compound  symmetry  system  functional  remark  result  experimental value
CsPbBr3  P4/mbm  -1% uniaxial strain along [001]  DFT-HSE06  -  calculated smallest direct gap 2.522 eV; hole mass (harmonic mean over directions) 0.220 m_e; energy relative to the unstrained cell 0.548 meV/atom; uniaxial stress, positive in tension -0.414 GPa  unstrained CsPbBr3 (Pnma): hole mass 0.24 m_e (single crystal, angle-resolved photoelectron spectroscopy)
PdNiNa2Cs2Se4  Pmm2  -  DFT-PBEsol  -  calculated smallest direct gap 0.681 eV  -
Mn4Co3Pd  P4/mmm  -  DFT-PBEsol  -  elastic constant C44 122.1 GPa; Poisson's ratio (Hill average) 0.287; longitudinal speed of sound in a polycrystal 6.138 km/s; transverse speed of sound in a polycrystal 3.354 km/s; elastic Debye temperature 487.1 K  -
BeO  P4_2/mnm  -  DFT-HSE06  -  volume 7.1 Å³ per atom  volume 6.97 Å³/atom (diffraction)
Sc2GaN3  Cmcm  +3% (100) biaxial strain  DFT-r2SCAN  -  energy relative to the unstrained cell 17.76 meV/atom; mean in-plane stress, positive in tension 7.643 GPa  -
Mn3NbTi2  P4/mmm  -2.25% strain applied along the [001] axis  SCAN  -  volume 13.2 Å³ per atom  -
Li2SrO2  I4_1/amd  -  MACE-MPA-0 (machine-learned potential)  -  shear modulus (Hill average) 36.28 GPa; Young's modulus (Hill average) 90.81 GPa; elastic constant C11 99.64 GPa; elastic constant C12 17.95 GPa; elastic constant C13 44.33 GPa; elastic constant C33 168.3 GPa  -
CoBaC2O6  R-3m  -  DFT-PBEsol  -  energy of formation -1.72 eV per atom  -
RbLuO2  R-3m  -  DFT-PBEsol  -  calculated band gap 3.23 eV  -
Pt5CoFe  R3m  -  EAM (force field)  -  elastic constant C44 61.71 GPa; Poisson's ratio (Hill average) 0.373; longitudinal speed of sound in a polycrystal 4.273 km/s; transverse speed of sound in a polycrystal 1.924 km/s; elastic Debye temperature 269.2 K  -
TiW4Si3C8  P3m1  -  BLYP  doubtful: it includes the strain energy of another functional's geometry  energy of formation 0.13 eV per atom  -
PbMo3Nb3Ge  R3  +1% strain applied along the [0001] axis  DFT-PBEsol  -  volume 16.7 Å³ per atom  -
HgCoCd2Te4  Pmm2  -  DFT-PBEsol  doubtful: it relaxed to a cell whose proportions differ from the given one's by over 8%  net moment 0.00 μB per atom  -
VCuIn2S4  Amm2  -  DFT-PBEsol  -  volume 21.9 Å³ per atom  -
V3C  Cmcm  -  PET-OMAD-S (machine-learned potential)  -  lowest optical phonon at the zone centre (negative if imaginary) 189.2 cm⁻¹  -
Sn2GeZnS4  Pm  -  rVV10  -  lowest optical phonon at the zone centre (negative if imaginary) 39.99 cm⁻¹  -
Ta3P4  Immm  -  DFT-r2SCAN  -  volume 15.5 Å³ per atom  -
SiC  P-4m2  -  DFT-PBEsol  -  density of states within about 0.2 eV of the Fermi level 0.244 states/eV per atom  -
Mn3CrTa2  R-3m  magnetic moments in a 120° arrangement  AM05  doubtful: it includes the strain energy of another functional's geometry  energy relative to the parallel start 7.453 meV per Mn atom  -
Au5Hf  Cmmm  -  HSEsol  -  density of states within about 0.2 eV of the Fermi level 0.361 states/eV per atom  -
antiperovskite Sc3InN  Pm-3m  -  DFT (LDA)  -  density of states within about 0.2 eV of the Fermi level 0.477 states/eV per atom  -
GaInAg2O4  P-31m  -  M06-HF  -  calculated band gap 9.56 eV  -
Zr2PbBaO6  Amm2  -  HSE06@PBE  -  calculated smallest direct gap 5.181 eV  -
AlTiO3  Pnma  +4.5% (001) biaxial strain  DFT-r2SCAN  -  net moment 0.20 μB per atom  -
Li2Ta2Se3S  P3m1  -  PET-OMat-S (machine-learned potential)  -  volume 17.6 Å³ per atom  -
laitakarite (Bi4Se3)  -  -  DFT-r2SCAN  -  volume 31.7 Å³ per atom  volume 30.08 Å³/atom (diffraction)
AgBC4N4  P-43m  -1.6% (001) biaxial strain  DFT-r2SCAN  -  calculated smallest direct gap 4.598 eV  -
Ga2Au2Pd3  C2/m  -  DFT-HSE06  -  density of states within about 0.2 eV of the Fermi level 0.274 states/eV per atom  -
CuNaI6  P-1  -  PET-OMAD-S (machine-learned potential)  without LO-TO splitting  top optical phonon 225 cm⁻¹  -
GaSbO4  C2/m  +0.75% shear strain between [010] and [001]  PET-OMat-S (machine-learned potential)  -  energy relative to the unstrained cell 0.106 meV/atom; shear stress 0.336 GPa  -
MgSr2Se3  P-3m1  -  DFT-HSE06  -  elastic constant C33 88.90 GPa; elastic constant C44 33.89 GPa; Poisson's ratio (Hill average) 0.266; longitudinal speed of sound in a polycrystal 4.418 km/s; transverse speed of sound in a polycrystal 2.496 km/s; elastic Debye temperature 275.3 K  -
Ca5Ga2N4  Cmce  -  DFT-r2SCAN  -  volume 17.5 Å³ per atom  -